Within GFN1-xTB (tight binding), ordered Ga<sub>1.5</sub>Al<sub>0.5</sub>O<sub>3</sub> (space group Cm) (under uniaxial strain of -0.75% in the [001] direction) is found to have an atomic volume of 11.0 Å3/atom. ordered SnS<sub>1.5</sub>Se<sub>0.5</sub> (space group Imm2) was studied in PBE+D3(BJ), where its atomic volume equals 24.3 Å3/atom. InBAsP (space group Pmn2<sub>1</sub>) (-0.8% (001) biaxial strain) was studied in PET-OMAD-S+D3(BJ) (machine-learned potential), where its atomic volume equals 17.9 Å3/atom. Within SevenNet-l3i5 (machine-learned potential), MgZnO2 (space group R-3m) (+1.5% biaxial strain in the (0001) plane) is found to have an atomic volume of 10.1 Å3/atom. Rb<sub>6</sub>BiAs (space group P4/mmm) was studied in PET-OMat-S (machine-learned potential), where its atomic volume equals 44.0 Å3/atom. Within PET-OMAD-S (machine-learned potential), AgAlSeTe (space group Cc) is found to have an atomic volume of 26.9 Å3/atom. hexagonal diamond Sn (space group P6<sub>3</sub>/mmc) was studied in PBEsol, where its atomic volume equals 34.8 Å3/atom. Measurements on Sn (I41/amd) find a volume of 27.06 Å³/atom (298 K, diffraction). ordered CdS<sub>0.5</sub>Se<sub>0.5</sub> (space group P3m1) was studied in PET-MAD-S 1.6 (machine-learned potential), where its atomic volume equals 27.0 Å3/atom. In2PI (space group P3m1) was studied in PBE+D3(BJ), where its atomic volume equals 28.7 Å3/atom. PbCdSeTe (space group P3m1) was studied in MACE-MPA-0 (machine-learned potential), where its atomic volume equals 38.0 Å3/atom. Ga<sub>4</sub>NAs<sub>3</sub> (space group Cmmm) (under 4 GPa) was studied in MACE-MPA-0 (machine-learned potential), where its atomic volume equals 16.3 Å3/atom. VGeAl (space group Fdd2) was studied in AM05, where its atomic volume equals 14.3 Å3/atom. Within PET-OMAD-S (machine-learned potential), YPb<sub>2</sub>TaO<sub>6</sub> (space group Amm2) (under uniaxial strain of +1.5% in the [010] direction) is found to have an atomic volume of 15.4 Å3/atom. Within PBEsol, SiGe (space group P63/mmc) (+2.4% uniaxial strain along [11-20]) is found to have an atomic volume of 21.7 Å3/atom. Within PBE+U, ordered Na<sub>0.5</sub>Li<sub>0.5</sub>CrO<sub>2</sub> (space group P2) is found to have an atomic volume of 10.1 Å3/atom. BaErFe<sub>4</sub>O<sub>7</sub> (space group P1) was studied in PBE+U, where its atomic volume equals 14.3 Å3/atom.